Q: What does HSE06 give for SmZnPO (R-3m)?
A: The volume per atom is 17 Å^3/atom.

Task: estimate the r2SCAN result for trirutile NiTa2O6.
Answer: elastic shear modulus 95 GPa and Young's modulus E 247 GPa

Task: estimate the r2SCAN result for stannite Ag2CdGeSe4 (I-42m).
Answer: volume per atom 26 Å^3/atom

Task: estimate the r2SCAN result for Ti2SiC (P63/mmc).
Answer: bulk modulus K 175 GPa

Task: estimate the r2SCAN result for Zn2MoO4(SO3) (P21).
Answer: mass density 4.25 g cm⁻³, energy above the convex hull of competing phases 65 meV atom⁻¹ and cohesive energy (E_coh) 4.56 eV per atom

Task: estimate the HSE06 result for Na2MgGeO4 (Pc).
Answer: HSE06 lattice thermal conductivity in the a direction at 300 K from the phonon BTE 7.22 W/m·K, lattice thermal conductivity along the b axis at 300 K from the Boltzmann transport equation with HSE06 6.50 W/m·K, component of the lattice thermal conductivity tensor along c at 300 K (DFT-HSE06, BTE) 8.11 W/m·K, phonon MFP at 50% of cumulative κL at 300 K from the HSE06 Boltzmann transport equation 54.6 nm, average isotopically pure lattice thermal conductivity at 300 K (BTE, HSE06) 7.55 W/m·K and relative contribution of four-phonon processes to the scattering of heat-carrying modes at 300 K, from the Boltzmann transport equation with HSE06 7.0 %

Task: estimate the r2SCAN result for the (102) surface of MgHgGe2P4 (I-4).
Answer: E_surf 0.8 J/m²

Task: estimate the HSE06 result for NiWO4 (P2/c).
Answer: phonon MFP at 50% of cumulative κL at 300 K from the HSE06 Boltzmann transport equation 30.4 nm and relative contribution of four-phonon processes to the scattering of heat-carrying modes at 300 K, from the Boltzmann transport equation with HSE06 3.8 %

Task: estimate the r2SCAN, with independent particles result for SmPdGa (Pnma).
Answer: k (film, λ = 193 nm) 1.64 and n (film, λ = 193 nm) 1.25

Task: estimate the r2SCAN result for the (2 0 1) face of Ba2Ag3InSn4 (C2).
Answer: electron work function 3.8 eV

Task: estimate the r2SCAN+rVV10 result for the (3 1 1) face of spinel AgIn5S8.
Answer: E_surf 0.6 J/m²

Task: estimate the derived from displacements and Berry phases for the dielectric response (r2SCAN) result for NiGeO3 (R-3).
Answer: wavenumber of the lowest infrared-active vibration 278 cm^-1

Task: estimate the HSE06 result for BaCu2SnSe4 (Ama2).
Answer: calculated min. direct gap 1.57 eV
Experimentally, it has a band gap of 1.8 eV.

Task: estimate the r2SCAN+rVV10 result for the (10-14) face of Bi2Sb2Te3 (R-3m).
Answer: E_surf 0.5 J/m²

Q: What does r2SCAN give for Sc2Mn3Al (C2)?
A: The ΔEf is -0.3 eV per atom.

Q: What does HSE06 give for Ca3Ge2P4 (P21/c)?
A: The min[E_CB2(k) − E_CB1(k)] for k near the CBM (HSE06, up to 5 eV) is 0.00 eV.

Task: estimate the r2SCAN+rVV10 result for Zr3Te4S2 (P3m1) (remark: without scattering by electrons; metallic, and in good metals electrons carry most of the heat; the lattice part leaves out scattering by electrons, so may be too high).
Answer: c-axis κ_lat at 300 K from first-principles Boltzmann transport (r²SCAN) 0.73 W/m·K

Task: estimate the Meep, on r2SCAN result for Cu5Ag4 (I4/mmm).
Answer: wire-grid polarizer extinction ratio at 248 nm 16.8 dB and wire-grid transmittance T at λ = 248 nm 41 %

Q: What does r2SCAN give for the (1 1 0) face of SnSi2O6 (C2/c)?
A: The E_surf is 1.1 J/m².

Task: estimate the r2SCAN+DMFT at 600 K with a fixed double counting result for Co2B (I4/mcm).
Answer: daylight transmittance of a 10 nm film of the metal from dynamical mean-field theory 21 %, PM-phase bandgap Eg in the DMFT calculation of optical spectra 0.0 eV, DMFT optical spectral weight below 0.5 eV relative to band theory 88 %, DMFT-calculated linear absorption coefficient for 5000 nm light 37.3 per μm, R(5000 nm) from DMFT 89 % and solar absorptance αs of a planar surface (DMFT) 37.1 %
Experimentally, Co2B (I4/mcm) has a band gap of 0 eV (a metal, no gap).

Task: estimate the r2SCAN+rVV10 result for the (010) surface of Y3As2S (Immm).
Answer: electron work function 2.9 eV

Q: What does Boltzmann equation in r2SCAN+U give for MnCrTi(PO4)3 (R3c) (remark: without scattering by spins)?
A: The κL,max/κL,min (r2SCAN+U, 300 K) is 1.15, the lattice thermal conductivity κl along the lowest-conductivity direction, calculated with r²SCAN+U at 300 K is 2.74 W/m·K and the average lattice thermal conductivity at 300 K from the Boltzmann transport equation with r2SCAN+U is 3.01 W/m·K.

Q: What does r2SCAN+rVV10 give for the (100) surface of CuAu-ordered Ga2SbAs (P-4m2)?
A: The E_surf is 0.7 J/m².

Q: What does HSE06 give for Tb3CuSnSe7 (P63) (remark: 4f levels left out)?
A: The calculated band-gap energy is 2.0 eV.

Task: estimate the r2SCAN result for SrP3 (C2/m).
Answer: elastic shear modulus 30 GPa and Young's modulus E 74 GPa

Task: estimate the r2SCAN result for CaMg2Sb2 (P-3m1).
Answer: lattice thermal conductivity along the a axis at 300 K from the Boltzmann transport equation with r2SCAN 5.58 W/m·K, component of the lattice thermal conductivity tensor along b at 300 K (DFT-r2SCAN, BTE) 5.58 W/m·K, c-axis κ_lat at 300 K from first-principles Boltzmann transport (r²SCAN) 4.87 W/m·K, Λ50 at 300 K (phonon BTE, r2SCAN) 46.0 nm, isotope-pure κph at T = 300 K, averaged over directions (BTE, r2SCAN) 5.41 W/m·K and fractional four-phonon contribution to the inverse lifetime of heat-carrying phonons at 300 K from Boltzmann transport theory at the r2SCAN level 7.0 %
In the lab, it shows a thermal conductivity of 4.55 W/(m K) (polycrystal, 295 K, laser flash).

Task: estimate the r2SCAN result for Ti2Mo (I4/mmm).
Answer: mass density 6.42 g cm⁻³, energy above the convex hull of competing phases 47 meV atom⁻¹, cohesive energy (E_coh) 5.04 eV per atom and density of states at the Fermi energy 1.22 per eV per atom

Q: What does r2SCAN+rVV10 give for LiVCl4 (C2/m)?
A: The volume per atom is 21 Å^3/atom.

Q: What does r2SCAN give for the (1 0 3) face of Ca4Cd3Pb (I4/mmm)?
A: The electron work function is 3.0 eV.

Task: estimate the r2SCAN result for MnPtSb6 (C2/m).
Answer: magnetization M 0.0 μB/atom

Task: estimate the r2SCAN+U+rVV10 result for Gd2Mo3O12 (C2/c) (remark: without LO-TO splitting).
Answer: highest-frequency Γ mode without LO–TO splitting 930 cm^-1

Task: estimate the r2SCAN result for MgBe2As2 (P-3m1).
Answer: elastic shear modulus 53 GPa and Young's modulus E 130 GPa